ZnSiN2 (Pna2_1), on the lattice of ZnGeN2 | GLLB-SC | calculated band gap: 3.88 eV
NbSe2F (Amm2), at 8 GPa | HSE06 (remark: doubtful: the step to a band edge, which was taken from another method's bands, may not hold here) | calculated band gap: 0.00 eV
ferroelectric NbLiO3 | GW (G0W0 from PBE) | calculated band gap: 5.02 eV [expt.: band gap 4.19 eV (ultraviolet reflectivity)]
Ba2NF (P-3m1) | HSE06@PBE | calculated band gap: 2.60 eV
zinc-blende SnC, -0.8% uniaxial strain along [110] | HSE06@PBE | calculated band gap: 1.52 eV
TlSe-type GaInSe2 (I4/mcm), -0.75% biaxial strain in the (110) plane | r2SCAN | calculated band gap: 0.00 eV
ReVTa (Imma) | LDA | calculated band gap: 0.00 eV
Al2YScO6 (Imm2) | HSE06 | calculated band gap: 5.63 eV
ReTiNb2 (P2/m), +2.4% biaxial strain in the (001) plane | PBEsol | calculated band gap: 0.00 eV
Ga4PAs3 (P-43m), on the lattice of In4PAs3 | optB88-vdW | calculated band gap: 0.00 eV [expt.: Ga4PAs3 (alloy, F-43m): band gap 1.72 eV (film, photoluminescence)]
CuAu2Fe (C2/m), at 3 GPa | revPBE | calculated band gap: 0.00 eV
Cs5Sr2As3 (I4/mmm) | PBE (remark: doubtful: the gap is so narrow that the bands may be crossed or inverted) | calculated band gap: 0.12 eV
Au2O3 (Fdd2) | PBE0@PBE | calculated band gap: 3.10 eV
SnHfS2Se2 (P3m1), -0.75% uniaxial strain along [11-20] | HSE06 | calculated band gap: 1.33 eV
AgKH2O2 (Amm2), at 6 GPa | PBE (remark: doubtful: the gap is so narrow that the bands may be crossed or inverted) | calculated band gap: 0.04 eV
SnGeSi14 (P-42m) | GFN1-xTB (tight binding) (remark: doubtful: the gap is so narrow that the bands may be crossed or inverted) | calculated band gap: 0.06 eV
HfZrSr2O6 (P4mm) | LDA | calculated band gap: 3.32 eV
SnSi5 (Imm2) | HSE06@PBE | calculated band gap: 0.82 eV
HgCs2Cl4 (P2_1), +0.8% biaxial strain in the (010) plane | GLLB-SC | calculated band gap: 5.25 eV
Y2O3 (R-3c), at 2 GPa | PBEsol | calculated band gap: 4.40 eV [expt.: Y2O3 (Ia-3) at ambient pressure: band gap 5.6 eV (approximate)]
cubic SrTiO3 (Pm-3m), +2.4% biaxial strain in the (110) plane, other dimensions held | GW (G0W0 from PBE) | calculated band gap: 3.07 eV [expt.: unstrained SrTiO3 (cubic perovskite, Pm-3m): band gap 3.25 eV]
brookite TiO2, -1.5% biaxial strain in the (100) plane | PBEsol | calculated band gap: 2.24 eV [expt.: unstrained TiO2 (brookite, Pbca): band gap 3.2 eV (approximate)]
Mo4S3Se2Te3 (P3m1) | LDA (VWN) | calculated band gap: 0.00 eV
GaTlSSe, atomically thin sheet | r2SCAN+D4 | calculated band gap: 0.75 eV